Simulation summary

aluminium sulfide [No. 44] was studied in PBE0, where its computed direct band gap equals 3.778 eV. Experimentally, Al2S3 (P61) has a band gap of 4.1 eV.

Within GGA-PBEsol, AsLiO₅Zr [No. 15] is found to have a mean atomic volume of 13.4 Å3/atom.

Within HSE, GaN₃Sc₂ [No. 71] (+2.4% biaxial strain in the (001) plane, other dimensions held) is found to have a computed bandgap energy of 2.01 eV.

Within r²SCAN, Au3Mn2 [I4/mmm] (remark: not the ground state) is found to have a lowest optical phonon frequency at Γ (imaginary shown as negative) of 66.79 cm-1.

BaSrHf3O8 [Cm] was studied in r²SCAN+D3(BJ) (remark: doubtful), where its harmonic average of the effective mass of holes over crystal directions equals 3.448 m₀.

BaIn₄N₄Sr₃ [No. 107] was studied in HSE, where its density of states N(E) averaged over approximately EF ± 0.4 eV equals 0.144 states/eV per atom and its enthalpy of mixing ΔH_mix from the P4/nmm end members SrInN and BaInN equals 16.09 meV/atom.

CaMg₂S₃ [No. 71] was studied in evGW0@r²SCAN, where its computed bandgap energy equals 4.99 eV.

GaTaY [No. 129] (on the lattice of ScTaGa) was studied in GGA-PBEsol, where its phonon-induced electrical resistivity parallel to the basal plane at 300 K equals 28.38 micro-ohm cm, its c-axis ρe-ph at 300 K equals 67.12 micro-ohm cm, its electron-phonon coupling constant λ equals 0.476 and its electron mean free path at 300 K equals 4.409 nm.

MgSSeTe₂Zn₃ [No. 25] was studied in GGA-PBEsol, where its K0 equals 54 GPa.

AlBi₂Ga₃P₂ [No. 38] was studied in PET-OMat-S (machine-learned potential), where its arithmetic mean of the Voigt and Reuss shear moduli equals 28.16 GPa, its E_VRH equals 71.38 GPa, its Voigt-Reuss-Hill Poisson ratio ν_VRH equals 0.268, its polycrystalline longitudinal sound velocity equals 3.994 km s⁻¹, its transverse wave speed cT in a polycrystalline solid equals 2.249 km s⁻¹ and its ΘD (elastic) equals 249.2 K.

Within GGA-PBEsol, tellurium trioxide [No. 167] is found to have a mean atomic volume of 11.7 Å3/atom. Experiment gives TeO3 (R-3c) a volume of 11.27 Å³/atom (diffraction).

Within HSE, Al₂CaZn₂ [No. 123] is found to have a density of states N(E) averaged over approximately EF ± 0.2 eV of 0.253 states/eV per atom, an arithmetic mean of the Voigt and Reuss shear moduli of 49.06 GPa, an E_VRH of 116.8 GPa, a C11 of 140.2 GPa, a C12 of 10.85 GPa and a C13 of 38.95 GPa.

Al₂InN₄Sc [No. 115] (+1.6% biaxial strain in the (001) plane) was studied in r²SCAN, where its energy relative to the unstrained structure equals 3.713 meV/atom and its average in-plane stress (σxx + σyy)/2 (tensile > 0) equals 2.924 GPa.

TiGe2 [I4/mmm] (on the lattice of MoGe2) was studied in HSE, where its lowest optical phonon frequency at Γ (imaginary shown as negative) equals 151.4 cm-1.

Within GGA-PBEsol, AsB₃PSb [No. 8] (-0.8% uniaxial strain along [100]) (remark: without LO-TO splitting) is found to have a maximum zone-center phonon frequency (no LO-TO splitting) of 772 cm-1.

Cl₆In₂PbSr [No. 146] was studied in r²SCAN, where its lowest optical phonon frequency at Γ (imaginary shown as negative) equals 33.58 cm-1, its mean electronic dielectric constant ε∞ equals 3.433, its directionally averaged long-wavelength refractive index equals 1.853 and its ne − no equals -0.025.

Within DFT-LDA, Cd₃Mg₂S₅ [No. 44] (+2% biaxial strain in the (100) plane, other dimensions held) is found to have an energy relative to the unstrained structure of 8.099 meV/atom and an average in-plane stress (σxx + σyy)/2 (tensile > 0) of 2.652 GPa.

KRbTl2O2 [Cm] (-2.4% biaxial strain in the (010) plane, other dimensions held) was studied in HSE, where its computed direct band gap equals 2.630 eV.

Within r²SCAN, Sb₂Zr₃ [No. 166] is found to have a ΔHf of -0.57 eV per atom.

La2Cu2GeAl [P-6m2] was studied in GGA-PBEsol, where its ΔHf equals -0.45 eV per atom.

Within vdW-DF-cx, Ba₄ClSbTe₂ [No. 139] is found to have a harmonic average of the effective mass of holes over crystal directions of 0.351 m₀.

aluminum nitride [No. 225] (+0.5% biaxial strain in the (001) plane) was studied in vdW-DF3-opt1, where its energy relative to the unstrained structure equals 0.605 meV/atom and its average in-plane stress (σxx + σyy)/2 (tensile > 0) equals 2.385 GPa.

Within rVV10, PdS₄Si [No. 12] is found to have a lowest optical phonon frequency at Γ (imaginary shown as negative) of 160.2 cm-1.

HfCuGa2 [P4/mmm] was studied in HSE, where its computed bandgap energy equals 0.00 eV.

LuMn₂Sb₂ [No. 164] was studied in r²SCAN, where its computed bandgap energy equals 0.00 eV.

B₂O₃S₃SnZr [No. 1] was studied in MACE-MPA-0 (machine-learned potential), where its ΔHf equals -1.62 eV per atom.

F₄N₂Ta [No. 2] (-1.5% uniaxial strain along [001]) was studied in HSE12s, where its density of states N(E) averaged over approximately EF ± 0.2 eV equals 0.680 states/eV per atom.

Within SevenNet-l3i5 (machine-learned potential), PbSiSn₃ [No. 160] (remark: without LO-TO splitting) is found to have a maximum zone-center phonon frequency (no LO-TO splitting) of 289 cm-1.

HgSeTe₄Zn₄ [No. 160] was studied in GGA-PBEsol, where its arithmetic mean of the Voigt and Reuss shear moduli equals 21.14 GPa, its E_VRH equals 55.54 GPa, its C11 equals 80.46 GPa, its C12 equals 34.35 GPa, its C13 equals 31.30 GPa and its C33 equals 92.76 GPa.

CeOSbTa [No. 129] was studied in GGA-PBEsol, where its ΔHf equals -1.66 eV per atom.

Nb₃S₅Se₃Ti [No. 156] was studied in optB86b-vdW, where its density of states N(E) averaged over approximately EF ± 0.4 eV equals 0.520 states/eV per atom.

LaO₁₀Pd₄Y₃ [No. 6] (+1.2% biaxial strain in the (001) plane) was studied in GGA-PBEsol (remark: doubtful), where its static εr equals 19.9.